[vdW-DF2] GaAgAu2Sc4 (R-3m), (11-20) slab, 11.9 Å thick film: electron work function = 4.12 eV
[PBEsol] VTaRu2O8 (Imm2): V/N = 10.4 A^3/atom
[HSE12s] alpha-Sn: N(E) within ~0.4 eV of EF = 0.030 states/eV per atom
[optPBE-vdW] Cr2Te2BrI, Pb substituting for Cr (next to 2 Br and 4 Te) in a sheet, 1 in 12 (remark: doubtful): electron work function = 5.65 eV
[r2SCAN+D3(BJ)] AgI (P63mc), neutral I vacancy (site 1 of 2), 32-atom cell: average nearest-neighbor outward relaxation at the defect site = -0.181 angstrom, max. displacement of host atoms = 0.254 angstrom
[PBEsol] AlAu2Mn (P63/mmc), neutral antisite gold on the aluminum sublattice, calculated in a cell of 32 atoms: N(E) within ~0.4 eV of EF = 0.369 states/eV per atom, spin polarization near EF = -16.80 %, max. atomic spin moment ms = 4.120 μ_B
[HSE06] HfSiC2 (P3m1), neutral hafnium-site vacancy (site 2 of 4), calculated in a cell of 48 atoms: calculated largest gap near EF = 1.152 eV, calculated E_LUMO − E_HOMO = 0.024 eV
[r2SCAN] Ca2NH (R-3m), neutral calcium-site vacancy, calculated in a cell of 28 atoms: average nearest-neighbor outward relaxation at the defect site = 0.223 angstrom, max. displacement of host atoms = 0.278 angstrom
[r2SCAN+rVV10] In (P4132): V/N = 26.4 A^3/atom [experiment: In (I4/mmm): volume 26.02 Å³/atom (diffraction)]
[optB88-vdW] WTa8 (I4/mmm), neutral nitrogen in an interstitial position, calculated in a cell of 27 atoms: N(E) within ~0.4 eV of EF = 1.032 states/eV per atom
[PBEsol] ZrHf2Sc3N6 (C2/m), (010) slab, 14.3 Å thick film: N(E) within ~0.2 eV of EF = 0.331 states/eV per atom
[PBEsol] TlSe-type KInS2 (I4/mcm): elastic modulus C13 = 8.11 GPa, elastic modulus C33 = 96.89 GPa, elastic modulus C44 = 10.16 GPa, ν (Hill average) = 0.256, longitudinal sound velocity vl (polycrystalline) = 3.578 km s⁻¹, transverse elastic wave velocity in the polycrystal = 2.049 km s⁻¹